CdI2-type magnesium iodide in P-3m1, two-dimensional (2D) nanosheet, 3-layer slab / PBE+D3(BJ) / cleaving energy: 0.2 J/m²
CoNi3Si8 in Cmmm, Au replacing Ni (Au_Ni) (site 1 of 2), sublattice concentration 1/6 / PBEsol / ΔE_sub: 2.6 eV
Mg3ZnCd2Te6 in Cm / HSE06@PBE / calculated Eg: 2.2 eV
MgAu2PbSn2 in R3m / PBEsol / a: 4.596 Å / unit-cell edge length c: 23.89 Å
InGaAl8As10 in P1, neutral As vacancy (site 8 of 10), 40-atom cell / HSE06 (remark: doubtful) / net magnetic moment of the simulation cell (spin only): 0.000 μB / largest local spin magnetic moment μ_spin: 0.000 μB
Zn5S2Se2Te in I-4m2 / PET-OMat-S (machine-learned potential) / wavenumber of the lowest-lying optical phonon at the Brillouin zone centre (negative if imaginary): 47.17 1/cm
LiF2H in R-3m, neutral H monovacancy (V_H), (0001) biaxial strain ε = -2% (indexed on the ordered crystal's axes), 32 atoms per cell, elemental reference states / SevenNet-0+D3(BJ) (machine-learned potential) / formation enthalpy: 2.6 eV
bct Sn in I4/mmm, (100) surface, 11.9 Å film / LDA (VWN) / DOS near EF (about ±0.4 eV): 0.624 states/eV per atom
ZrNi4Zn in F-43m, neutral Zr vacancy, 24-atom cell, from the pure elements / PBE (remark: doubtful: it includes the strain energy of another functional's geometry) / formation enthalpy: 3.5 eV
β-cobalt / LDA / a: 3.427 Å; vs experiment: a = 3.545 Å (α, fcc, above 422 C)
NbTaV2O8 in Pm / SevenNet-0 (machine-learned potential) / bulk modulus: 127 GPa
Nb3W2C2N3 in P3m1 / TPSS / DOS near EF (about ±0.4 eV): 0.156 states/eV per atom
Mg3ZnSe4 in Pm-3m / PBE / cell volume per atom: 21 Å³ per atom
CaMnBi2 (100) in P4/nmm, 9.0 Å thick layer / PBE (remark: not the ground state; doubtful: it includes the strain energy of another functional's geometry) / surface energy per unit area: 0.5 J/m²
Cs6Cl5Br in Cmmm, Se substituting for Cl (site 2 of 3), 10% Se / HSE06 / calculated largest energy gap near the Fermi level: 3.474 eV / calculated highest occupied to lowest unoccupied eigenvalue gap: 1.525 eV / net magnetic moment of the simulation cell (spin only): 1 μB / largest local spin magnetic moment μ_spin: 0.515 μB
RuCo4 in C2/m / PET-OMat-S (machine-learned potential) / cell volume per atom: 12 Å³ per atom
orthorhombic nickel germanide (100), 10.8 Å thick layer / r2SCAN / WF: 4.8 eV
Cd2SeTe in P2, neutral Te-on-Se antisite defect (Te_Se) (site 2 of 2), 24-atom simulation cell, with respect to the elemental phases / r2SCAN+D3(BJ) (remark: doubtful: it includes the strain energy of another functional's geometry) / formation enthalpy: 0.4 eV
trirutile magnesium antimonate (100), 9.5 Å thick layer / PBE0@PBE / VBM depth below vacuum: 9.9 eV
Heusler MnNi2In, neutral Ni-on-Mn antisite defect (Ni_Mn), simulation box of 32 atoms / r2SCAN / DOS near EF (about ±0.4 eV): 0.601 states/eV per atom / spin polarisation near the Fermi level: -42.56 % / net magnetic moment of the simulation cell (spin only): 35.77 μB / largest local spin magnetic moment μ_spin: 3.944 μB
rock-salt calcium selenide (110), 8.4 Å thick layer / PBE / calculated minimum direct band gap: 2.093 eV; vs experiment: bulk CaSe (Fm-3m): smallest direct gap 4.9 eV (at an unstated temperature)
silver nitrite in Imm2, two-dimensional (2D) nanosheet, 2-layer slab / LDA / calculated minimum direct band gap: 1.174 eV
WMoSeTeS2 in P3m1 / rev-vdW-DF2 / cell volume per atom: 20 Å³ per atom
Ni2RuAl3 in P-3m1 / PBE / in-plane ρλ product: 10.97 10⁻¹⁶ Ω m² / out-of-plane (c-axis) ρλ product: 10.48 10⁻¹⁶ Ω m² / enthalpy of mixing ΔH_mix from the Pm-3m end members RuAl and NiAl: 0.906 meV/atom